Ga5AlAs6 in P3m1 by DFT (PBE) -> lattice constant a 4.076 Å, lattice constant c 19.94 Å
Fe2SeTe in No. 187 by DFT (PBE) -> lattice constant a 4.010 Å, lattice constant c 5.057 Å, density 7.504 g/cm³, mean distance to the nearest neighbour 2.534 Å, shortest distance between two atoms 2.429 Å
Ge3Si3N8 in No. 174, substitutional Al on the Si site, 1 in 6 by DFT (PBEsol) -> lattice constant a 7.875 Å, lattice constant c 3.008 Å, mean distance from the doped site to its 4 nearest neighbours 1.844 Å, change in volume per atom 1.750 %
TiSiC2 in P63mc, Hf substituting for Ti, 1 in 8 by DFT (PBEsol) -> lattice constant a 3.183 Å, lattice constant c 10.71 Å, mean distance from the doped site to its 4 nearest neighbours 2.112 Å, change in volume per atom 1.498 %
TaTiSi4 in No. 22 by r2SCAN meta-GGA -> lattice constant a 4.792 Å, lattice constant b 8.297 Å, lattice constant c 8.570 Å
GeSi5 in I-4m2 by DFT (PBEsol) -> lattice constant a 3.876 Å, lattice constant c 16.42 Å, density 2.869 g/cm³, mean distance to the nearest neighbour 2.365 Å, shortest distance between two atoms other than H 2.359 Å
Ga5InP3As3 in No. 6 by DFT (PBEsol) -> lattice constant a 6.892 Å, lattice constant b 3.974 Å, lattice constant c 9.734 Å
NiCoB in No. 69 by DFT (PBE) -> lattice constant a 4.209 Å, lattice constant b 7.006 Å, lattice constant c 7.070 Å, density 8.183 g/cm³, mean distance to the nearest neighbour 2.122 Å, shortest distance between two atoms 2.105 Å
BiSbSe3 in No. 160 by PBE+D3(BJ) -> lattice constant a 4.085 Å, lattice constant c 28.23 Å, density 6.932 g/cm³, mean distance to the nearest neighbour 2.865 Å, mean spacing of the layers 9.409 Å
HfZnCu2S4 in No. 82 by DFT (PBEsol) -> lattice constant a 5.334 Å, lattice constant c 10.81 Å
calcium difluoride in No. 62 by DFT (PBEsol) -> lattice constant a 5.908 Å, lattice constant b 3.564 Å, lattice constant c 6.959 Å, density 3.538 g/cm³, mean distance to the nearest neighbour 2.303 Å, shortest distance between two atoms 2.287 Å; vs measured: a = 6.018, b = 3.614, c = 7.023 Å (single crystal, single-crystal X-ray diffraction, on the paper's own axes); CaF2 (cubic, Fm-3m): density 3.18 g/cm³ (293 K)
MoSTe in No. 160 by PBE+D3(BJ) -> lattice constant a 3.320 Å, lattice constant c 18.90 Å, density 7.059 g/cm³, mean distance to the nearest neighbour 2.513 Å, mean spacing of the layers 6.299 Å
Ti3Hf2N5 in No. 139 by DFT (PBEsol) -> lattice constant a 3.076 Å, lattice constant c 21.64 Å
BiMnS2Cl in No. 12 by DFT (PBEsol) -> lattice constant a 12.25 Å, lattice constant b 3.835 Å, lattice constant c 9.183 Å
vanadium aluminium carbide MAX phase in No. 194, substitutional In on the Al site, 1 in 8 by r2SCAN meta-GGA -> lattice constant a 2.900 Å, lattice constant c 13.18 Å, mean distance from the doped site to its 12 nearest neighbours 2.841 Å, change in volume per atom 1.572 %
ZnMg3O4 in No. 12 by DFT (PBEsol) -> lattice constant a 9.904 Å, lattice constant b 2.991 Å, lattice constant c 5.174 Å, density 4.452 g/cm³, mean distance to the nearest neighbour 2.104 Å, β of the conventional cell 100.1 °
MoW2S6 in No. 8 by PBE+D3(BJ) -> lattice constant a 16.40 Å, lattice constant b 3.156 Å, lattice constant c 6.296 Å, density 6.982 g/cm³, mean distance to the nearest neighbour 2.403 Å, β of the conventional cell 106.8 °
Zr2HfN3 in No. 164 by DFT (PBEsol) -> lattice constant a 3.203 Å, lattice constant c 7.867 Å
Zn3CdS3Se in No. 8, substitutional P on the S site (site 2 of 6), 16.7% P by DFT (PBEsol) -> lattice constant a 26.08 Å, lattice constant b 3.840 Å, lattice constant c 6.822 Å, mean distance from the doped site to its 4 nearest neighbours 2.411 Å, change in volume per atom -0.030 %
MoSnSe4 in No. 187, substitutional Sb on the Sn site, 1 in 4 by rev-vdW-DF2 -> lattice constant a 3.477 Å, lattice constant c 13.22 Å, mean distance from the doped site to its 6 nearest neighbours 2.787 Å, change in volume per atom 0.655 %
WZrS3Se in No. 156 by rev-vdW-DF2 -> lattice constant a 3.374 Å, lattice constant c 12.51 Å
Zn3STe2 in No. 156, substitutional Sb on the S site (site 2 of 2), 25% Sb by DFT (PBEsol) -> lattice constant a 4.135 Å, lattice constant c 20.66 Å, mean distance from the doped site to its 4 nearest neighbours 2.616 Å, change in volume per atom 2.587 %
Al3GaZn2O8 in No. 166, substitutional Cu on the Zn site, 1 in 4 by DFT (PBE) -> lattice constant a 5.799 Å, lattice constant c 14.46 Å, mean distance from the doped site to its 4 nearest neighbours 1.991 Å, change in volume per atom -0.048 %
SnPbTe2 in No. 123 by DFT (PBEsol) -> lattice constant a 4.505 Å, lattice constant c 6.371 Å
LiZnSb in Cmc21 by DFT (PBEsol) -> lattice constant a 4.394 Å, lattice constant b 7.621 Å, lattice constant c 7.103 Å
WTaO4 in No. 65, substitutional N on the O site (next to 2 Ta and 1 W), 1 in 16 by r2SCAN meta-GGA -> lattice constant a 6.986 Å, lattice constant b 7.040 Å, lattice constant c 2.802 Å, mean distance from the doped site to its 3 nearest neighbours 1.993 Å, change in volume per atom 0.351 %
Ge2Si7C in No. 8 by DFT (PBEsol) -> lattice constant a 12.35 Å, lattice constant b 3.709 Å, lattice constant c 9.172 Å
AlGa2N3 in No. 156, substitutional O on the N site (site 1 of 6), 1 in 24 by DFT (PBEsol) -> lattice constant a 3.165 Å, lattice constant c 15.43 Å, mean distance from the doped site to its 4 nearest neighbours 1.990 Å, change in volume per atom 0.818 %
spinel magnesium gallium oxide in No. 227 by DFT (PBEsol) -> lattice constant a 8.365 Å, density 5.169 g/cm³, mean distance to the nearest neighbour 1.981 Å, mean distance from Mg to its 4 nearest neighbours 1.972 Å; vs measured: a = 8.295 Å (spinel), density 5.33 g/cm³ (inverse spinel)
discandium trisulfide in No. 12 by DFT (PBEsol) -> lattice constant a 6.317 Å, lattice constant b 10.93 Å, lattice constant c 6.291 Å, density 3.018 g/cm³, mean distance to the nearest neighbour 2.541 Å, β of the conventional cell 109.5 °; vs measured: Sc2S3 (Fddd): density 2.89 g/cm³ (pycnometer)
PbSi5C6 in P3m1 by DFT (PBE) -> lattice constant a 3.193 Å, lattice constant c 15.87 Å
InScYN3 in No. 44 by r2SCAN meta-GGA -> lattice constant a 3.327 Å, lattice constant b 4.727 Å, lattice constant c 9.892 Å, density 6.205 g/cm³, mean distance to the nearest neighbour 2.303 Å, shortest distance between two atoms 2.275 Å